DFT results

anatase-type ZrO2 by PET-OMat-S (machine-learned potential) → average volume per atom 14.6 Å³ per atom; vs experimental value: ZrO2 (P21/c): volume = 11.70 Å³/atom (diffraction)
CdPb3Se4 (C2/m) by MACE-MPA-0 (machine-learned potential) → average volume per atom 28.4 Å³ per atom
BiPd2AsBr2 (P21) by PBE → average volume per atom 25.8 Å³ per atom
SrPt2 (Fd-3m) by r²SCAN → average volume per atom 20.0 Å³ per atom
Nb3CN2 (P-6m2) by PBEsol → average volume per atom 10.8 Å³ per atom
Pt2CoFeB4 (Pm) by LDA → average volume per atom 9.1 Å³ per atom
ZnFeSb2 (P-3m1) by PBEsol → average volume per atom 18.9 Å³ per atom
Sc2YN3 (P-3m1) by LDA → average volume per atom 11.8 Å³ per atom